PtS2 [P-3m1], +1.6% [1-100] uniaxial strain, lateral dimensions fixed by GFN1-xTB (tight binding) (remark: without LO-TO splitting) → highest Γ-point phonon frequency 330 cm^-1 [experiment: PtS2 (P-3m1): highest zone-centre phonon 343 cm⁻¹ (film, Raman)]
B1 CZr, P = 20 GPa by PBE → volume 12.0 Å³/atom [experiment: CZr (Fm-3m) at ambient pressure: volume 12.98 Å³/atom (298 K, diffraction)]
K4AgAuBi2 [C2/m] by r²SCAN → volume 35.4 Å³/atom
ordered Mg0.75Zn0.25SiP2 [P1] by PBEsol → mass density 2.546 g cm⁻³, mean distance to the closest neighbouring atom 2.299 angstrom, cell parameter a 6.295 angstrom, lattice constant b 6.539 angstrom, c-axis length 7.897 angstrom, mean P-site bond distance (CN = 2) 2.252 angstrom
Al3AsSb2 [I-4m2] by PBE+D3 → ΔE_f -0.26 eV per atom
Cu2NiSe3 [P-6m2], P = 3 GPa by r²SCAN (remark: doubtful) → magnetic moment per atom 0.17 μB per atom
Ge2NiPt3Si2 [Pm], ε_[010] = +3.6%, uniaxial by PBE → volume 15.5 Å³/atom
AlLi3N2 [I41/amd] by PET-OMat-S+D3(BJ) (machine-learned potential) → volume 9.4 Å³/atom [experiment: AlLi3N2 (Ia-3): volume 8.87 Å³/atom (diffraction)]
Hf2O6SnSr [P4/mmm], P = 12 GPa by SevenNet-l3i5 (machine-learned potential) → volume 13.3 Å³/atom
ordered W0.5Mo0.5Se0.5STe0.5, sheet, uniaxial strain ε_xx = +0.8%, x ∥ shortest lattice vector by PBEsol (remark: doubtful) → ionization energy 5.93 eV
ordered Cd0.5Zn0.5S0.75Te0.25 [P3m1] by PBE → ΔE_f -0.56 eV per atom
PbMgSSe [P3m1], at 2 GPa by PBE → volume 29.6 Å³/atom
ordered GaSb0.75As0.25 [P3m1] by PBE → calculated E_g 0.00 eV [experiment: GaSb0.75As0.25 (alloy, F-43m): band gap 0.68 eV (polycrystal, 300 K, optical)]
O3PbTi [Pm-3m], fixed PbZrO3 cell by r²SCAN → calculated E_g 1.90 eV
Pb4Se5Sn [I4/mmm], (001) plane strained biaxially by +0.8% by LDA → E_strain 1.684 meV atom⁻¹, average of the two in-plane principal stresses (tension taken as positive) 1.172 GPa
Al2B6Co [R-3m] by PBE (remark: not the ground state) → calculated E_g 0.00 eV
LaNaO8W2 [I-4], ε_[001] = +3%, uniaxial by PBE → average transverse strain -0.646 %
ReS3TaTe [P3m1] by PBE+D3(BJ) → volume 18.9 Å³/atom
ordered Hg0.75Zn0.25Se0.5Te0.25S0.25 [Pm], (001) plane strained biaxially by +1% by PBEsol → volume 28.0 Å³/atom
ordered GeS0.5Se0.5 [P21/m], applied [100]–[010] shear of +4.5% by HSE06@PBE → calculated lowest direct band-gap energy E_dir 1.621 eV [experiment: unstrained GeS0.5Se0.5 (alloy, Pnma): smallest direct gap 1.38 eV (polarised absorption and photoreflectance)]
famatinite-type AsCu3Se4, ε_[001] = -1.5%, uniaxial by PBEsol → volume 21.0 Å³/atom
AlNi [C2/m], (010) plane strained biaxially by -2% by LDA → electronic DOS in a window of about ±0.2 eV centered on the Fermi energy 0.494 states/eV per atom, E_strain 8.152 meV atom⁻¹, average of the two in-plane principal stresses (tension taken as positive) -5.651 GPa
ZrPtGe2Si2 [C2] by PBE → calculated E_g 0.00 eV
TbCoAgB2 [I-4m2] by PET-OMat-S (machine-learned potential) → bulk modulus 150 GPa
Hf3S2Se8V2 [P3m1], ε_[1-100] = +0.8%, uniaxial by PBE+D3(BJ) → cell parameter a 3.587 angstrom, c-axis length 29.28 angstrom, mass density 6.819 g cm⁻³, mean distance to the closest neighbouring atom 2.563 angstrom, minimum first-shell coordination distance d_min of V 2.401 angstrom, first-shell V bond distance (max.) 2.562 angstrom
CoRhRuTa [Pmmm], ε_[010] = -3%, uniaxial by PET-OMat-S (machine-learned potential) (remark: without LO-TO splitting) → highest Γ-point phonon frequency 227 cm^-1
NNaO2 [Imm2], ε_[010] = -1%, uniaxial by PET-OMAD-S (machine-learned potential) → volume 13.4 Å³/atom [experiment: unstrained NNaO2 (Imm2): volume 13.83 Å³/atom (diffraction)]
CaMoO3 [Cmcm] by PBEsol → ΔE_f -2.44 eV per atom [experiment: CaMoO3 (Pnma): formation enthalpy -299.4 kcal/mol, or -2.597 eV/atom (298 K)]
IPSn [Cm], applied [010]–[001] shear of +3.38% by PBEsol → orientationally averaged effective hole mass (harmonic average) 0.607 m_e, E_strain 1.808 meV atom⁻¹, shearing stress 0.566 GPa
beta-cristobalite O2Si [Fd-3m], ε_[001] = +2.4%, uniaxial by PBEsol → average electron effective mass 0.59 m_e [experiment: O2Si (amorphous): electron mass 0.5 m_e (film, tunnelling effective mass, thermally grown thin oxide, Fowler-Nordheim tunnelling)]
Heusler Co2FeGe, P = 10 GPa by LDA → mean carrier speed at the Fermi energy 2.331 10⁵ m/s, maximum spin magnetic moment on a single atom 2.672 Bohr magnetons
AlC2Ti3 MAX phase by LDA → volume 12.1 Å³/atom